DFT results

At the r²SCAN level, triclinic CaMg3Nb2N6 [P1] shows a cell volume per atom of 13.1 Å³/atom.

At the GGA-PBEsol level, cubic Ba2HfNbO6 [Fm-3m] shows a cell volume per atom of 13.9 Å³/atom.

According to HSE06, orthorhombic Cs4Cu3AgO4 [Fmm2] has a cell volume per atom of 25.7 Å³/atom.

At the GGA-PBEsol level, hexagonal RuSn5Pb3 [P-62m] shows a cell volume per atom of 25.8 Å³/atom.

At the r²SCAN level, cubic Ba3MgO [Pm-3m] shows a cell volume per atom of 35.1 Å³/atom.

At the Stillinger-Weber (force field) level, monoclinic Cd4HgSeTe4 [Cm] shows a cell volume per atom of 32.6 Å³/atom.

Measurements on AlOCl (Pmmn) find a volume of 16.71 Å³/atom (diffraction). At the r²SCAN+rVV10 level, orthorhombic AlOCl [Pca2_1] shows a cell volume per atom of 18.4 Å³/atom.

At the HSE06 level, YAgZrS4 [Imma] shows a cell volume per atom of 23.7 Å³/atom.

According to SevenNet-l3i5 (machine-learned potential), orthorhombic BaSr3Pt8Ge2Sb6 [Fmm2] has a cell volume per atom of 23.4 Å³/atom.

According to MACE-MPA-0 (machine-learned potential), tetragonal Ba2Rh [P4_2/mnm] has a cell volume per atom of 42.5 Å³/atom.

At the PBEsol+D3(BJ) level, tetragonal BaHgAsF [P4/nmm] shows a cell volume per atom of 21.3 Å³/atom.

At the r²SCAN level, tetragonal Cs2IrClBr5 [I4mm] shows a cell volume per atom of 33.8 Å³/atom.

At the MACE-MPA-0 (machine-learned potential) level, orthorhombic Ti4Al [Imma] shows a cell volume per atom of 16.5 Å³/atom.

According to BEEF-vdW, orthorhombic La3ZnCd2Ga9 [F222] has a cell volume per atom of 21.8 Å³/atom.

At the r²SCAN level, tetragonal ScPd7Ge2 [I4/mmm] shows a cell volume per atom of 16.1 Å³/atom.

At the GGA-PBEsol level, cubic Mn4AgAu3Cu4Al4 [P-43m] shows a cell volume per atom of 14.1 Å³/atom.

At the r²SCAN level, rhombohedral Na3Bi3ZrS8 [R-3m] shows a cell volume per atom of 24.7 Å³/atom.

In the lab, YTaO4 (P2/c) shows a volume of 12.25 Å³/atom (diffraction). According to GGA-PBEsol, tetragonal YTaO4 [I4_1md] has a cell volume per atom of 13.1 Å³/atom.

According to r²SCAN, tetragonal PtNiSi [P4/nmm] has a cell volume per atom of 12.6 Å³/atom.

At the GGA-PBEsol level, CsBiSTe [R3m] shows a cell volume per atom of 34.3 Å³/atom.

At the r²SCAN level, orthorhombic Cu5Hg2Al [Fmmm] shows a cell volume per atom of 14.1 Å³/atom.

At the GGA-PBEsol level, orthorhombic Cu2CdHfS4 [Fmm2] (remark: doubtful: it relaxed to a cell whose proportions differ from the given one's by over 8%) shows a cell volume per atom of 20.5 Å³/atom.

At the HISS level, monoclinic ZrTiB [Cm] shows a cell volume per atom of 14.9 Å³/atom.

According to r²SCAN, orthorhombic Ti5Co6Cu [Immm] has a cell volume per atom of 12.4 Å³/atom.

According to MACE-MPA-0 (machine-learned potential), Hf6MnAs2 [P-62m] has a cell volume per atom of 18.9 Å³/atom.

At the HSE06 level, monoclinic CaMgO4 [P2_1/c] shows a cell volume per atom of 11.1 Å³/atom.

According to r²SCAN, orthorhombic Mg2RuAl [Cmcm] has a cell volume per atom of 17.5 Å³/atom.

According to r²SCAN, orthorhombic ordered Ba5As0.5P2.5 [Amm2] has a cell volume per atom of 36.2 Å³/atom.

According to r²SCAN+D3(BJ), monoclinic ordered ScTe2.5S0.5 [Cm] has a cell volume per atom of 26.8 Å³/atom.

At the GGA-PBEsol level, tetragonal RhCo2Ni2Al5 [P4/mmm] shows a cell volume per atom of 11.8 Å³/atom.

According to r²SCAN, ErAu4 [I4/m] has a cell volume per atom of 19.0 Å³/atom.

According to GGA-PBEsol, GdAgSi [P-62m] has a cell volume per atom of 19.7 Å³/atom.